Calculated properties

[hybrid DFT (HSE06)] BaGa2SiS6 (P1): calculated direct band gap = 4.01 eV, calculated SOC-corrected band gap = 3.88 eV, volumetric mass density = 3.52 g/cm³, decomposition energy ΔEd (compound minus competing phases) = 5 meV atom⁻¹; vs experimental value: BaGa2SiS6 (trigonal, R3): band gap 3.75 eV, density 3.622 g/cm³ (calculated from lattice parameters, X-ray)
[DFT (PBEsol)] hafnium carbodiimide (Fddd): calculated direct band gap = 2.59 eV
[HSE06+D3] BiCdO2Br (Pnma): calculated direct band gap = 3.32 eV, volumetric mass density = 6.88 g/cm³, decomposition energy ΔEd (compound minus competing phases) = 24 meV atom⁻¹
[DFT (r2SCAN)] ordered In0.5Ga0.5P (P3m1): calculated direct band gap = 1.03 eV; vs experimental value: In0.5Ga0.5P (alloy, F-43m): band gap 1.9 eV (298 K, direct, random alloy (disordered Ga/In))
[hybrid DFT (HSE06)] PbSn2GeTe4 (Pm): calculated direct band gap = 0.85 eV
[hybrid DFT (HSE06)] Cs2BaW2O8 (R-3m): calculated direct band gap = 6.51 eV, calculated SOC-corrected band gap = 6.51 eV
[DFT (r2SCAN)] AgCuF5 (P-1): calculated direct band gap = 0.69 eV
[r²SCAN+rVV10] La2Be3B6O15 (Cc): calculated direct band gap = 5.16 eV
[hybrid DFT (HSE06)] NbPO2N2 (I4_1md): calculated direct band gap = 2.54 eV, calculated SOC-corrected band gap = 2.34 eV, volumetric mass density = 5.00 g/cm³, decomposition energy ΔEd (compound minus competing phases) = 66 meV atom⁻¹
[hybrid DFT (HSE06)] WMoS4 (R-3m): calculated direct band gap = 1.86 eV; vs experimental value: WMoS4 (alloy, P63/mmc): smallest direct gap 1.85 eV (photoluminescence)
[hybrid DFT (HSE06)] Cu3Mg2SbO6 (R-3c): calculated direct band gap = 2.53 eV
[r²SCAN+rVV10] HP-bismuth oxide: calculated direct band gap = 2.04 eV; vs experimental value: Bi2O3 (β, tetragonal, P-421c): band gap 2.58 eV
[hybrid DFT (HSE06)] chalcopyrite CdSnP2 (I-42d): calculated direct band gap = 1.20 eV, calculated SOC-corrected band gap = 1.19 eV; vs experimental value: band gap 1.17 eV (chalcopyrite, direct, lowest interband transition A), band gap 1.17 eV (chalcopyrite, 298 K, direct)
[hybrid DFT (HSE06)] LiGe3N4 (Pca2_1): calculated direct band gap = 3.62 eV
[r²SCAN0] AlGeO3 (C2/m): calculated direct band gap = 7.51 eV, volumetric mass density = 4.72 g/cm³, decomposition energy ΔEd (compound minus competing phases) = 25 meV atom⁻¹
[hybrid DFT (HSE06)] K5(O2)Br3 (P4/mmm): calculated direct band gap = 3.40 eV